Calculated properties

When Au1 In2 (space group Fm-3m) is calculated with PET-OMat-S (machine-learned potential), the incompressibility is 49 GPa.

We ran PBE+D3(BJ) on Bi2OTe2 (space group P4/nmm) and found that its incompressibility is 55 GPa.

We ran DFT (PBE) on Ga1 Hg1 In1 Te4 (space group I-4) and found that its incompressibility is 22 GPa.

When W (Im-3m) is measured, the bulk modulus is 300 GPa (single crystal, from single-crystal elastic constants). When W (space group Im-3m) is calculated with DFT (PBE), the incompressibility is 306 GPa.

When S1 Se1 Zr1 (space group P3m1) is calculated with PBE+D3(BJ), the incompressibility is 38 GPa.

We ran PET-OMAD-S+D3(BJ) (machine-learned potential) on Ge5 N8 Si1 (space group R-3m) and found that its incompressibility is 256 GPa.

We ran PET-OMat-S (machine-learned potential) on Mo3 N4 Zr1 (space group Cmmm) and found that its incompressibility is 290 GPa.

We ran DFT (PBE) on Li2 Y1 (space group Fd-3m) and found that its incompressibility is 26 GPa.

We ran SevenNet-l3i5 (machine-learned potential) on C1 Si1 Ta1 Ti1 (space group R3m) and found that its incompressibility is 163 GPa.

Experiment gives SrZrO3 (Pnma) a bulk modulus of 157 GPa (powder, quoted from McKnight et al. and Knight and Bull). When cubic perovskite SrZrO<sub>3</sub> is calculated with PET-MAD-S 1.6+D3(BJ) (machine-learned potential), the incompressibility is 162 GPa.

We ran PET-OMAD-S (machine-learned potential) on C1 Si1 Ta2 (space group P4/mmm) and found that its incompressibility is 220 GPa.

When Ag3 Ga4 (space group I4/mmm) is calculated with PET-OMAD-S (machine-learned potential), the incompressibility is 74 GPa.

When C1 Ge1 Hf1 Sn1 (space group P3m1) is calculated with PET-OMAD-S (machine-learned potential), the incompressibility is 99 GPa.

We ran SevenNet-l3i5 (machine-learned potential) on Nb1 O3 Pb1 (space group Pm-3m) and found that its incompressibility is 165 GPa.

When Al1 Nb1 O6 Sr2 (space group P4/mmm) is calculated with MACE-MPA-0 (machine-learned potential), the incompressibility is 164 GPa.

We ran PET-OMat-S (machine-learned potential) on In1 N4 Sc2 Y1 (space group P1) and found that its incompressibility is 168 GPa.